DFT results

formula	symmetry	case	measured	method	remark	result
tin silicide (SnSi₃)	No. 8	-	-	PBEsol	-	heat of formation 0.10 eV/atom
Ca₂SeF₂	No. 139	-	-	PBEsol	doubtful: it relaxed to a cell whose proportions differ from the given one's by over 8%	static relative permittivity 15.5
GaAl2N2As	I-4m2	-	-	PBEsol	-	resistivity ρ at 300 K 54.5 micro-ohm cm
Zn₃S₂Se	No. 156	-1.5% biaxial strain in the (0001) plane	-	PBEsol	without LO-TO splitting	highest optical phonon frequency at Γ 337 cm⁻¹
magnesium vanadium oxide (MgV₂O₆)	No. 12	-1.2% uniaxial strain along [100]	-	r2SCAN	doubtful: a label or description may not fit the structure that was computed	E_strained − E_unstrained 0.096 meV atom⁻¹; uniaxial stress (+ tensile, − compressive) -0.264 GPa
Cd₂MgSSe₂	No. 156	-	-	B3LYP	-	calculated bandgap 1.35 eV
Hf4CN	I-4m2	-	-	r2SCAN	-	volume 16.0 Å³/atom
LaCaAsS	No. 160	-	-	rev-vdW-DF2	-	calculated bandgap 0.62 eV
monoclinic ZrO₂	No. 14	-	thermal conductivity = 7.1 W/(m K) (monoclinic, ceramic, 298 K, undoped)	r2SCAN	-	lowest optical-branch frequency at the BZ center (negative for an imaginary mode) 101.9 cm⁻¹; lattice thermal conductivity at 300 K, averaged over x, y and z 10.41 W/(m·K); orientation-averaged phonon thermal conductivity at 300 K for isotopically pure material 10.52 W/(m·K)
AlB2-type CaSi₂	-	at 5 GPa	CaSi2 (P-3m1) at ambient pressure: volume = 22.25 Å³/atom (diffraction)	HISS	-	volume 18.8 Å³/atom
aluminum boride (AlB₂)	No. 191	-	-	OFR2	-	density of states within about 0.2 eV of the Fermi energy 0.124 states/eV per atom
Ga₄CdP₄Se	No. 160	-	-	HSE06	-	heat of formation -0.52 eV/atom
magnesium scandium hafnium oxide (MgSc₂HfO₆)	No. 146	-	-	HSE06	-	mass density 5.580 g/cm^3; average nearest-neighbor distance 2.048 Å; unit cell dimension a 5.309 Å; lattice constant c 14.22 Å; average nearest-neighbor distance at the 6-coordinate Sc site 2.126 Å
calcium ruthenium boride (CaRu₃B₂)	No. 191	-	-	HSE06	-	calculated bandgap 0.00 eV
Ta₃W₂Ru intermetallic	No. 123	-	-	PBEsol	-	heat of formation -0.22 eV/atom
Cd₂Pb₄Se₃STe₂	No. 8	-	-	MACE-MPA-0 (machine-learned potential)	-	isotropic aggregate VS 1.419 km s⁻¹; elastic-constant Debye temperature TD 154.2 K
mercury indium lead bromide (HgIn₂PbBr₄)	No. 12	-	-	HSE06	without LO-TO splitting	highest optical phonon frequency at Γ 123 cm⁻¹
Nb2O5	C2/m	-	volume = 14.64 Å³/atom (diffraction)	r2SCAN	doubtful: a label or description may not fit the structure that was computed	volume 17.2 Å³/atom
Sr4Sc4InGa3	I4mm	-	-	r2SCAN	-	volume 29.6 Å³/atom
Al₂In₃P₂Sb₃	No. 160	on the lattice of In3Al2As2Sb3	-	SevenNet-0+D3(BJ) (machine-learned potential)	without LO-TO splitting	highest optical phonon frequency at Γ 409 cm⁻¹
V₂CGa	No. 166	-	-	SevenNet-0 (machine-learned potential)	-	G_Hill 49.33 GPa; E_Hill 134.7 GPa; single-crystal elastic constant C11 238.5 GPa; single-crystal elastic constant C12 129.5 GPa; single-crystal elastic constant C13 134.1 GPa; single-crystal elastic constant C33 233.5 GPa
rock-salt BaO	Fm-3m	+2.4% biaxial strain in the (001) plane	-	optB88-vdW	-	E_strained − E_unstrained 10.83 meV atom⁻¹; average in-plane stress (σxx + σyy)/2 (tensile > 0) 3.138 GPa
PbTe	P63/mmc	-	-	GFN1-xTB (tight binding)	-	lowest optical-branch frequency at the BZ center (negative for an imaginary mode) 58.17 cm⁻¹
2H-WSe₂	-	+3% biaxial strain in the (0001) plane	-	optB88-vdW	-	E_strained − E_unstrained 24.29 meV atom⁻¹; average in-plane stress (σxx + σyy)/2 (tensile > 0) 5.772 GPa